DFT results

At the r2SCAN level, scheelite-type HoVO4 shows an energy of formation of -3.30 eV/atom.
Experimentally, Ba2GaHP4O14 (P-1) has a volume of 12.57 Å³/atom (295 K, diffraction). At the r2SCAN+rVV10 level, Ba2GaHP4O14 [P-1, #2] shows a volume of 12.4 Å³/atom.
According to r2SCAN, an interstitial Ne atom in Pt7Au [Fm-3m, #225] has a volume that one added Ne atom takes up of 25.4 Å³ and a change of the cell's net moment with one Ne atom added of 0.00 μB.
In experiments on Li2CN2 (I4/mmm), the density is 1.51 g/cm³ (tetragonal). According to r2SCAN+rVV10, Li2CN2 [I4/mmm, #139] has a density of 1.56 g/cm³, an energy above competing phases of -354 meV/atom and a cohesive energy of 4.89 eV/atom.
According to r2SCAN, NaFeN [P63mc, #186] has a bulk modulus of 62 GPa.
According to r2SCAN, the (101) surface of Ta3O8 [Pmma] has a surface energy of 0.75 J/m2.
According to r2SCAN+rVV10, CdBeSe2(120) [Pna21, #33] has a surface energy of 0.52 J/m2.
According to r2SCAN with the RPA's correction, a neutral C vacancy in Hf2TaC3 [C2/m, #12] has an energy of a vacancy of C with the RPA's correction of 1.43 eV.
At the r2SCAN level, Y11Ni4In9 [Cmmm, #65] shows a bulk modulus of 70 GPa.
At the evGW0 level, MgAl2O4 spinel [Fd-3m] shows a calculated band gap of 9.07 eV.
According to r2SCAN, Ta4Pd [P4/nmm, #129] has an energy of formation of -0.16 eV/atom.
At the r2SCAN's bands with HSE06's correction to the gap (with spin-orbit coupling) level, Ag3SbS4 [Pmn21, #31] (temperature: 300, carriers: electrons, doping: 19) shows a calculated band gap with spin-orbit coupling of 1.32 eV.